With PBE+D3(BJ), we obtain for ordered AlSe0.5S0.5 (space group P3m1) an elastic stiffness coefficient c33 of 36.29 GPa and an elastic stiffness coefficient c44 of 9.27 GPa.
Calculations on AlBAs2 (space group P-4m2) with r2SCAN yield an elastic stiffness coefficient c33 of 198.9 GPa, an elastic stiffness coefficient c44 of 80.83 GPa, a Hill-averaged Poisson ratio of 0.217, a Vickers hardness (empirical model) of 10.32 GPa, a longitudinal wave velocity of the polycrystalline aggregate of 6.634 km/s and a speed of sound (shear waves, polycrystal) of 3.989 km/s.
Calculations on ordered In1.5Al0.5O3 (space group R3) with PBEsol yield an elastic stiffness coefficient c33 of 239.5 GPa, an elastic stiffness coefficient c44 of 72.16 GPa, a Hill-averaged Poisson ratio of 0.311, a longitudinal wave velocity of the polycrystalline aggregate of 6.471 km/s, a speed of sound (shear waves, polycrystal) of 3.390 km/s and a Debye temperature from elastic wave velocities of 499.2 K.
Calculations on ordered Ge0.25Si0.75 (space group P3m1) with LDA yield an elastic stiffness coefficient c33 of 213.6 GPa and an elastic stiffness coefficient c44 of 49.89 GPa.
With PBE+D3(BJ), we obtain for γ-InSe (space group R3m) an elastic stiffness coefficient c33 of 34.09 GPa, an elastic stiffness coefficient c44 of 10.36 GPa and a Hill-averaged Poisson ratio of 0.267. When it is measured, the C33 is 36 GPa.
With PBEsol, we obtain for InAl2Sb3 (space group P3m1) an elastic stiffness coefficient c33 of 96.33 GPa and an elastic stiffness coefficient c44 of 23.16 GPa.
Calculations on ThAsTe (space group P4/nmm) with PBEsol yield an elastic stiffness coefficient c33 of 120.6 GPa, an elastic stiffness coefficient c44 of 44.24 GPa, a Hill-averaged Poisson ratio of 0.297, a longitudinal wave velocity of the polycrystalline aggregate of 3.874 km/s, a speed of sound (shear waves, polycrystal) of 2.082 km/s and a Debye temperature from elastic wave velocities of 232.2 K.
Calculations on ordered CdS0.5Se0.5 (space group P3m1) with r2SCAN yield an elastic stiffness coefficient c33 of 87.93 GPa, an elastic stiffness coefficient c44 of 13.36 GPa, a Hill-averaged Poisson ratio of 0.370, a longitudinal wave velocity of the polycrystalline aggregate of 3.855 km/s, a speed of sound (shear waves, polycrystal) of 1.750 km/s and a Debye temperature from elastic wave velocities of 195.2 K.